Calculated properties

CoPdNi3 in R3m by GGA-PBEsol -> transverse sound velocity vt of the polycrystalline aggregate 3.169 km s⁻¹, elastic-constant Debye temperature TD 468.6 K
Mg₃PdGa₂Al₃ in P31m by rMS-RPBEl -> density of states within about 0.4 eV of the Fermi energy 0.345 states/eV per atom
GdGa₂ in P6/mmm by GGA-PBEsol -> cell volume per atom 21 A^3/atom [experimental value: volume = 21.30 Å³/atom (diffraction)]
NaCl-type InAs, neutral gold interstitial (Auᵢ), 32-atom simulation cell, As-rich chemical potentials by HSE06 hybrid DFT (remark: doubtful: it includes the strain energy of another functional's geometry) -> defect formation enthalpy ΔHf -0.1 eV
Ag2TeI4 in I4/m, (101) surface, 11.0 Å film by GGA-PBEsol -> VBM depth below vacuum 5.5 eV
BeCd₄Te₅ in Imm2, (100) surface, 8.9 Å thin film by r2SCAN meta-GGA -> specific surface energy 0.2 J/m^2
Hf2Co2In in P4/mbm by r2SCAN meta-GGA -> cell length a 7.179 angstrom, length of lattice vector c 3.189 angstrom, theoretical density 11.91 g/cm3, ⟨dNN⟩ 2.675 angstrom, minimum interatomic distance 2.634 angstrom
Bi₂CuO₄ in I4/mmm, (100) surface, 3.9 Å thin film by GGA-PBEsol -> density of states within about 0.2 eV of the Fermi energy 0.289 states/eV per atom
Sr₂CuFeO₃S in P4/nmm, (100) surface, 7.7 Å thin film by r2SCAN meta-GGA -> specific surface energy 0.9 J/m^2
BaPdZn₂ in R3m, (112̄0) surface, 4.4 Å thin film by MACE-MPA-0 (machine-learned potential) -> specific surface energy 0.6 J/m^2
Ba₂InGaO₅ in Cm by SCAN -> conduction-band effective mass 0.34 m_0
Ag₂In₂SiS₆ in Cc, neutral sulfur vacancy (VS) (site 1 of 6), supercell of 44 atoms by HSE06 hybrid DFT -> calculated largest gap near EF 2.379 eV, calculated HOMO-LUMO energy gap ΔEHL 2.379 eV [experimental value: undoped Ag2In2SiS6 (monoclinic, Cc): band gap = 2.0 eV]
In₃AlN₃As in P3m1, sulfur substitutional on arsenic (SAs), sublattice concentration 1/4 by PET-OMAD-S (machine-learned potential) -> substitution energy E_sub -1.7 eV
alpha-quartz SiO2 in P3221, Re substituting for Si, 1 in 9 by GGA-PBEsol (remark: doubtful: differences from other cells or methods may come from unequal k-meshes, smearings or other settings) -> largest single-site spin moment (m_max) 0.469 μB
Ta₅Cu in P1̄ by r2SCAN meta-GGA -> density of states within about 0.4 eV of the Fermi energy 0.821 states/eV per atom
Ga₈N₃P₃Sb₂ in Pm, neutral gallium-on-antimony antisite defect (GaSb) (site 1 of 2), 32 atoms per supercell, pure elements as reference by SCAN+rVV10 (remark: doubtful: it includes the strain energy of another functional's geometry) -> defect formation enthalpy ΔHf 0.4 eV
RuCo₂PtAl₄ in R3̄m, neutral cobalt vacancy (VCo), supercell of 32 atoms by r2SCAN meta-GGA -> density of states within about 0.4 eV of the Fermi energy 0.343 states/eV per atom
Sc₅Sb₄Te in I4/m by HSE06 hybrid DFT -> density of states within about 0.2 eV of the Fermi energy 0.209 states/eV per atom
Li2BaTiO4 in I-42m, neutral O vacancy, 32-atom cell, from the pure elements by MACE-MPA-0 (machine-learned potential) -> defect formation enthalpy ΔHf 6.2 eV
4H-GaSe, 2D sheet, 3L by r2SCAN+D3(BJ) -> ⟨dNN⟩ 2.443 angstrom, thickness between the outermost atoms 20.82 angstrom, avg. interlayer spacing 8.038 angstrom
ordered Mg₀.₅Zn₀.₅Sc in Fm3̄m, (110) surface, 4.8 Å thin film by r2SCAN meta-GGA -> work function 3.8 eV
CaMgLa₂ in P4mm, (110) surface, 13.0 Å thin film by r2SCAN+SOC -> density of states within about 0.2 eV of the Fermi energy 1.205 states/eV per atom
Pd₄CuIn in C2/m by HSE06 hybrid DFT -> density of states within about 0.4 eV of the Fermi energy 0.283 states/eV per atom
MgScAu₂ in P6₃/mmc, neutral magnesium vacancy (VMg), 32 atoms per supercell, pure elements as reference by GGA-PBEsol -> defect formation enthalpy ΔHf 1.9 eV
Sr₂Ba₃CdPb₂Te₈ in C2/m by DFT-LDA (remark: doubtful: it includes the strain energy of another functional's geometry) -> enthalpy of formation -1.2 eV/atom
Ti₂Nb₃N₅ in C2/m, (001) surface, 4.8 Å thin film by r2SCAN meta-GGA -> density of states within about 0.2 eV of the Fermi energy 0.488 states/eV per atom
ScHCl in R3̄m, 2D sheet, 2L by N12 -> work function 3.8 eV
MnPt₅ in Cmmm, (010) surface, 11.7 Å thin film by r2SCAN meta-GGA -> calculated VBM–CBM gap 0.0 eV
Ba₂CePtO₆ in Fm3̄m, neutral cerium vacancy (VCe), 40 atoms per supercell, pure elements as reference by SevenNet-l3i5+D3(BJ) (machine-learned potential) -> defect formation enthalpy ΔHf 12.1 eV
YSc₂In₃N₆ in Pmm2, cadmium substitutional on indium (CdIn) (site 1 of 3), sublattice concentration 1/6 by TASK -> calculated largest gap near EF 1.990 eV, calculated HOMO-LUMO energy gap ΔEHL 0.000 eV
Ga2PSb in C2/m by DFT-LDA (remark: doubtful: it includes the strain energy of another functional's geometry) -> enthalpy of formation 0.0 eV/atom
Pd8Au in C2/m by MS-B86bl -> calculated VBM–CBM gap 0.0 eV